According to DFT-r2SCAN, La3YO6 (Pm) (-1.5% biaxial strain in the (001) plane, other dimensions held) has an electron effective mass of 1.26 electron masses. According to DFT-PBEsol, BaPbSn2O6 (Imm2) has a hole mass (harmonic mean over directions) of 2.342 m_e. According to DFT-PBEsol, ordered PbZr0.5Ti0.5O3 (No. 99) has a calculated smallest direct gap of 2.430 eV. According to DFT-PBE, LaY2LuO6 (Cm) (+1.5% biaxial strain in the (100) plane) has an energy relative to the unstrained cell of 4.846 meV/atom and a mean in-plane stress, positive in tension of 3.629 GPa. At the DFT-PBE level, intermetallic TiFe3Co2 (No. 65) ((010)-plane biaxial strain: -1%) (remark: doubtful) shows a magnetic moment of 1.51 μB per atom. At the MACE-MPA-0+D3(BJ) (machine-learned potential) level, ordered Sc0.5Al0.5N (No. 12) ((010)-plane biaxial strain: -0.8%) shows an energy relative to the unstrained cell of 2.020 meV/atom and a mean in-plane stress, positive in tension of -4.154 GPa. At the DFT-HSE06 level, Bi2Se3 (Pnma) shows a calculated smallest direct gap of 1.437 eV. Experimentally, Bi2Se3 (R-3m) has a band gap of 0.3 eV (298 K). According to SevenNet-l3i5 (machine-learned potential), ordered Zr0.8Hf0.2N (No. 166) has a formation energy of -1.74 eV per atom. According to DFT-PBE, a free-standing 2D crystal of ordered Sc2S0.5Se1.5Te has an electron affinity of 5.00 eV. According to DFT-PBEsol, the hafnium titanium niobium nitride Hf2TiNbN4 (No. 160) ((0001)-plane biaxial strain: +1%) (remark: doubtful) has an energy relative to the unstrained cell of 3.132 meV/atom. According to DFT-r2SCAN, ordered YTa0.5Nb0.5O4 (No. 5) (uniaxial strain ∥ [001]: -0.75%) has an electron effective mass of 3.63 electron masses. According to DFT-r2SCAN, the strontium niobium titanium oxide Sr2NbTiO6 (No. 123) has a density of states within about 0.2 eV of the Fermi level of 0.197 states/eV per atom. At the PET-OMat-S (machine-learned potential) level, Cd6S3SeTe2 (No. 156) shows a bulk modulus of 44 GPa. According to DFT-HSE06, 1T-HfSe2 (P-3m1) has a calculated smallest direct gap of 2.166 eV. Experimentally, it has a smallest direct gap of 2.02 eV (1T, reflectivity). According to DFT-PBE, the thulium nickel silicide TmNi2Si2 (No. 139) (remark: doubtful) has a density of states within about 0.2 eV of the Fermi level of 2.493 states/eV per atom and a spin polarisation near the Fermi level of -72.83 %. At the rVV10 level, GeBi2Sb2S7 (No. 156) shows an electron effective mass of 0.22 electron masses.